| crystal | symmetry | system | theory | remark | result | measured |
|---|---|---|---|---|---|---|
| MnFePt6 | P4/mmm, #123 | - | DFT (PBE) | doubtful: it includes the strain energy of another functional's geometry | formation energy from the elements -0.25 eV atom⁻¹ | - |
| CoPtCu6 | P-6m2, #187 | (0001) biaxial strain, ε = +0.75% | DFT (PBE) | - | lattice constant a 5.252 angstrom; c 4.213 angstrom; D_calc 10.48 g/cm3; mean nearest-neighbour (NN) spacing 2.583 angstrom; shortest Pt–X distance (X in the first shell) 2.616 angstrom; longest center-to-vertex distance in the Pt coordination polyhedron 2.626 angstrom | - |
| RhCo | Pm-3m, #221 | - | r2SCAN meta-GGA | - | magnetization M 1.65 μB per atom | - |
| HfZr2TiO8 | I-42m | +1% uniaxial strain along [110] | r2SCAN meta-GGA | - | mh* (harmonic average over directions) 1.706 m_e; ΔE vs. the undeformed cell -0.124 meV/atom; longitudinal stress in uniaxial tension (+) or compression (−) -0.273 GPa | - |
| LiNbO3-type magnesium titanate | - | - | SevenNet-0 (machine-learned potential) | without LO-TO splitting | highest phonon wavenumber at q = 0 (without LO–TO splitting) 750 1/cm | MgTiO3 (R-3): highest zone-centre phonon 714 cm⁻¹ (powder, 293 K, Raman spectroscopy) |
| ordered In0.5Ga0.5N | P4/mmm, #123 | - | MACE-MPA-0 (machine-learned potential) | - | volume 11.5 Å³/atom | - |
| Na4BN2Cl | P4/mmm, #123 | - | HSE06@PBE | - | calculated minimum vertical band gap 2.082 eV | - |
| Ba4Y2ScSbSe10 | Cm | - | DFT-LDA | - | me* 0.48 m_e | - |
| SnPbGe2 | P-4m2, #115 | - | PW91 | - | N(E) within ~0.2 eV of EF 0.085 states/eV per atom | - |
| Ni3O4 | Fd-3m, #227 | - | DFT (PBEsol) | not the ground state; doubtful | D_calc 6.200 g/cm3; mean nearest-neighbour (NN) spacing 1.891 angstrom; lattice constant a 8.012 angstrom; ⟨dNN⟩ (Ni site, 4-fold coordination) 1.909 angstrom | - |
| SnCO4 | R-3m, #166 | - | HSE06@PBE | - | calculated minimum vertical band gap 3.696 eV | - |
| Mo3Ag | Pm-3n, #223 | - | DFT (PBE) | - | calculated energy band gap 0.00 eV | - |
| CaZn3O4 | Amm2, #38 | - | WC | - | Debye temperature derived from elastic moduli 297.8 K | - |
| Pb2SiN4 | I-42d, #122 | - | PET-MAD-S 1.6 (machine-learned potential) | - | formation energy from the elements 0.29 eV atom⁻¹ | - |
| PtNiGe | Pm | +1.6% biaxial strain in the (010) plane | DFT (PBE) | - | longest center-to-vertex distance in the Ge coordination polyhedron 2.917 angstrom; ε⊥ (normal to the (010) plane) -2.921 % | - |
| Cu2NCl | C2, #5 | - | PBE+D3 | - | volume 16.4 Å³/atom | - |
| YScGaN3 | P3m1, #156 | - | r2SCAN meta-GGA | - | calculated energy band gap 1.17 eV | - |
| ordered Zr0.25Hf0.75Si | Pm, #6 | keeping the ZrTi3Si4 lattice | r2SCAN meta-GGA | - | mean nearest-neighbour (NN) spacing 2.501 angstrom; ⟨dNN⟩ (Hf site, 7-fold coordination) 2.667 angstrom | - |
| Au2CuSn3 | P63/mcm, #193 | (0001) biaxial strain, ε = +3% | r2SCAN meta-GGA | - | calculated energy band gap 0.00 eV | - |
| ordered AlSb0.25As0.75 | Pmm2, #25 | - | r2SCAN meta-GGA | - | calculated minimum vertical band gap 1.201 eV | - |
| Co2NF | P-4m2, #115 | - | DFT (PBEsol) | - | formation energy from the elements -0.46 eV atom⁻¹ | - |
| CdSnI4 | - | nanosheet, keeping the PbSnI4 lattice | SCAN | - | conduction band minimum below the vacuum level 4.01 eV | - |
| Sn6SiO8 | P63mc, #186 | +1% [0001] uniaxial strain, lateral dimensions fixed | DFT (PBE) | - | mean nearest-neighbour (NN) spacing 1.959 angstrom; shortest Sn–X distance (X in the first shell) 2.093 angstrom; longest center-to-vertex distance in the Sn coordination polyhedron 2.114 angstrom | - |
| CaBi2O4 | Fd-3m, #227 | - | DFT (PBE) | - | D_calc 6.905 g/cm3; mean nearest-neighbour (NN) spacing 2.338 angstrom; lattice constant a 10.01 angstrom; min. NN distance for Bi 2.429 angstrom | - |
| HgZnSe2 | P3m1 | - | TASK | - | me* 0.10 m_e | - |
| CsI | Fm-3m | - | DFT (PBEsol) | - | lattice constant a 7.632 angstrom; D_calc 3.882 g/cm3; mean nearest-neighbour (NN) spacing 3.816 angstrom | a = 7.66 Å (β, rock-salt); CsI (Pm-3m): density 4.51 g/cm³ (298 K, unactivated) |
| SrMgSe2 | R-3m, #166 | - | GW (G0W0@PBE) | - | calculated minimum vertical band gap 3.593 eV | - |
| ScNbO4 (scandium niobate) | P-4m2, #115 | - | DFT (PBE) | - | calculated energy band gap 1.83 eV | ScNbO4 (monoclinic wolframite-type, P2/c): band gap 4.8 eV (powder, UV-vis diffuse reflectance) |
| M'-yttrium tantalate | P2/c, #13 | under biaxial strain of +2.4% in the (010) plane, other dimensions fixed | HSE06@PBE | - | calculated minimum vertical band gap 6.274 eV | unstrained YTaO4 (C2/c): band gap 5.0 eV (transmittance) |
| B2 IrAl | Pm-3m, #221 | - | r2SCAN meta-GGA | - | volume 13.4 Å³/atom | - |
| FeIrMn2 | Fm-3m, #225 | uniaxial strain ∥ [001]: +0.5% | DFT (PBE) | - | magnetization M 1.76 μB per atom | - |
| CoAg2Cu | Pmm2, #25 | under an applied pressure of 3 GPa | DFT (PBE) | - | magnetization M 0.40 μB per atom | - |